| compound | symmetry | system | functional | remark | result | experiment |
|---|---|---|---|---|---|---|
| X2-Y2SiO5 | C2/c | - | PBE0 | - | volume 13 Å³/atom | volume 13.32 Å³/atom (diffraction) |
| CCo3ScSi | P6/mmm | - | r2SCAN | - | formation energy -0.4 eV/atom | - |
| Al3FeSc4 | P4/mmm | - | r2SCAN | the magnetic order is undecided | largest atomic moment 2.25 μB; magnetisation 0.08 T; size of the spin polarisation at Fermi level 17 %; lead of parallel spins over the best other order 2 meV per magnetic atom | - |
| BaNiZn2 | Cmcm | (112)-oriented surface, spin-restricted | r2SCAN | - | work function 2.6 eV | - |
| Ba2MgMoO6 | Fm-3m | - | r2SCAN | - | calculated band gap 2.5 eV | band gap 2.7 eV (powder, diffuse reflectance) |
| F4IK | I4/mcm | - | r2SCAN | - | density 3.52 g/cm³; energy above competing phases 0 meV/atom; cohesive energy 2.98 eV/atom | - |
| LiCdSb | F-43m | - | r2SCAN | - | magnetic moment 0.0 μB/atom | - |
| Cu3SbTe4 | I-42m | (111)-oriented surface | r2SCAN | - | surface energy 0.3 J/m2 | - |
| CaVO2 | I41/amd | start: HSE06 | G0W0 from HSE06 | - | band gap by G0W0 from HSE06 3.77 eV; least direct gap within one spin by G0W0 from HSE06 4.18 eV; splitting of the conduction edge between the spins by G0W0 from HSE06 0.00 eV; splitting of the valence edge between the spins by G0W0 from HSE06 0.00 eV | - |
| BaLa2Se4 | I-42d | (100)-oriented surface, alternative termination | r2SCAN | may be polar | surface energy 0.8 J/m2 | - |
| dimer-phase Cs3I9Sb2 | - | - | HSE06 | - | calculated least direct gap 2.49 eV | - |
| Hg2O4W | C2/c | - | r²SCAN+U | - | magnetic moment 0.0 μB/atom | - |
| La2O5Pd2 | P4_2/m | (100)-oriented surface | r²SCAN+rVV10 | - | ionization potential 4.7 eV | - |
| Ca4Al6O13 | I-43m | - | the RPA on formation and cohesion (on r²SCAN's orbitals) | - | cohesive energy by the RPA 5.84 eV per atom; formation energy by the RPA -3.34 eV per atom | - |
| MgAl2GeN4 | Pmn21 | - | a fit to the RPA's screening (on r²SCAN's bands) | - | inverse range of the screening 1.38 Å⁻¹ | - |
| Ca2F2S | P-3m1 | - | r2SCAN | - | formation energy -3.5 eV/atom | - |